First-principles data

| Compound | Space group | System | Method | Elastic constant C44 [GPa] | Poisson's ratio (Hill average) | Longitudinal speed of sound in a polycrystal [km/s] | Transverse speed of sound in a polycrystal [km/s] | Elastic Debye temperature [K] | experiment |
|---|---|---|---|---|---|---|---|---|---|
| titanium (Ti) | P6/mmm | at p = 3 GPa | PET-OMAD-S (machine-learned potential) | 42.19 | 0.300 | 6.298 | 3.365 | 443.9 | Ti (P6/mmm) at ambient pressure: C44 = 70.5 GPa (300 K, measured polycrystal stiffness); Ti (P63/mmc) at ambient pressure: Poisson's ratio = 0.34 (>99% purity), longitudinal speed of sound = 6.16 km/s, transverse speed of sound = 3.12 km/s (at room temperature); Ti (phase not stated) at ambient pressure: Debye temperature = 420 K (low temperature limit) |
| TaTiW2 | P4mm | - | SevenNet-0 (machine-learned potential) | 12.92 | 0.448 | 3.908 | 1.205 | 160.6 | - |
| PdAuGaSb | P3m1 | - | PET-OMAD-S (machine-learned potential) | 33.27 | 0.397 | 3.614 | 1.492 | 186.8 | - |
| hexagonal titanium diboride | - | - | PET-OMAD-S (machine-learned potential) | 238.8 | 0.118 | 11.17 | 7.354 | 1180 | C44 = 260 GPa (single crystal, dynamic resonance), Poisson's ratio = 0.1144 (ceramic, hot pressed, 98.9% TiB2, 1% void fraction), longitudinal speed of sound = 10.9 km/s (ceramic, density 4.48 g/cm3), transverse speed of sound = 7.32 km/s (ceramic, density 4.48 g/cm3), Debye temperature = 820 K (calorimetric, low temperature, acoustic modes only convention, low-temperature heat capacity) |